Simulation summary

Q: What does r2SCAN meta-GGA give for CaLaMgTaO6 (space group P21, monoclinic) (temperature: 300)?
A: The lattice thermal conductivity κ_L in the c direction at 300 K from the phonon BTE with the r2SCAN functional is 3.47 W/mK.

Q: What does r²SCAN+rVV10 give for Zn5Te4S (space group I-4) (temperature: 300)?
A: The lattice thermal conductivity κ_L in the c direction at 300 K from the phonon BTE with the r2SCAN functional is 9.60 W/mK.

Q: What does r2SCAN meta-GGA give for chalcopyrite copper gallium ditelluride (temperature: 300)?
A: The lattice thermal conductivity κ_L in the c direction at 300 K from the phonon BTE with the r2SCAN functional is 11.87 W/mK.
Experiment gives it a thermal conductivity of 5.5 W/(m K) (polycrystal, 97% dense, 300 K, absolute steady-state method).

Task: estimate the r2SCAN meta-GGA result for Zn5Se4S (space group I-4) (temperature: 300).
Answer: lattice thermal conductivity κ_L in the c direction at 300 K from the phonon BTE with the r2SCAN functional 15.15 W/mK

Q: What does r2SCAN meta-GGA give for AgCdO2 (space group P-1) (temperature: 300, grain: 20)?
A: The lattice thermal conductivity κ_L in the c direction at 300 K from the phonon BTE with the r2SCAN functional is 6.10 W/mK.

Task: estimate the r²SCAN+rVV10 result for ZrSnSe4 (space group P-3m1) (temperature: 300).
Answer: lattice thermal conductivity κ_L in the c direction at 300 K from the phonon BTE with the r2SCAN functional 1.29 W/mK

Task: estimate the r²SCAN+rVV10 result for the zinc indium tin phosphide ZnIn2SnP4 (space group I-4, tetragonal) (temperature: 300).
Answer: lattice thermal conductivity κ_L in the c direction at 300 K from the phonon BTE with the r2SCAN functional 38.67 W/mK

Q: What does r2SCAN meta-GGA give for the magnesium cadmium oxide Mg5CdO6 (space group P-3m1, trigonal) (temperature: 300)?
A: The lattice thermal conductivity κ_L in the c direction at 300 K from the phonon BTE with the r2SCAN functional is 6.87 W/mK.

Task: estimate the r2SCAN meta-GGA result for ordered Mg0.75Zn0.25Se (space group Pmn21, orthorhombic) (temperature: 300).
Answer: lattice thermal conductivity κ_L in the c direction at 300 K from the phonon BTE with the r2SCAN functional 12.61 W/mK

Task: estimate the r²SCAN+rVV10 result for chalcopyrite silver aluminum ditelluride (temperature: 300).
Answer: lattice thermal conductivity κ_L in the c direction at 300 K from the phonon BTE with the r2SCAN functional 1.43 W/mK

Q: What does r2SCAN meta-GGA give for chalcopyrite copper aluminium disulphide?
A: The lattice thermal conductivity κ_L in the c direction at 300 K from the phonon BTE with the r2SCAN functional is 6.90 W/mK.

Task: estimate the r2SCAN meta-GGA result for InAlSeS2 (space group Cc, monoclinic) (temperature: 300).
Answer: lattice thermal conductivity κ_L in the c direction at 300 K from the phonon BTE with the r2SCAN functional 4.37 W/mK